Calculated properties

compound; symmetry; system; method; remark; ΔE_f [eV atom⁻¹]; experiment
orthorhombic Nb3TaN4; No. 42; -; DFT-PBE; doubtful: it includes the strain energy of another functional's geometry; -1.2; -
cubic AlIrMnTa; No. 216; -; DFT-PBE; doubtful: it includes the strain energy of another functional's geometry; -0.6; -
Ga4PNAs2; Pm; -; PET-MAD-S 1.6 (machine-learned potential); -; -0.3; -
tetragonal AlPt; No. 123; -; MACE-MPA-0 (machine-learned potential); -; -0.9; AlPt (P213): formation enthalpy = -199.9 kJ/mol (quoted from the de Boer and Pretorius compilations)
rhombohedral Al2Cu3Co3; No. 166; -; DFT-PBEsol; -; -0.1; -
rhombohedral ZnCdSeTe; No. 160; -; PBE+D3; -; -0.5; -
monoclinic Bi4Sb2Te9; No. 12; two-dimensional crystal, 1 layer thick; PET-OMat-S+D3(BJ) (machine-learned potential); -; -0.1; -
TiMoTe2Se2; -; sheet; MS2; doubtful: it includes the strain energy of another functional's geometry; -0.6; -
orthorhombic SnCuInAg; No. 31; -; SevenNet-l3i5 (machine-learned potential); -; 0.1; -
rock-salt PbTe; -; -; r²SCAN+rVV10; doubtful: it includes the strain energy of another functional's geometry; -0.5; formation enthalpy = -68.6 kJ/mol (altaite, 298.15 K)
orthorhombic NiPtCo; No. 44; -; PET-OMat-S (machine-learned potential); -; -0.1; -
Ti3CN2; P-3m1; -; DFT (LDA); doubtful: it includes the strain energy of another functional's geometry; -1.8; -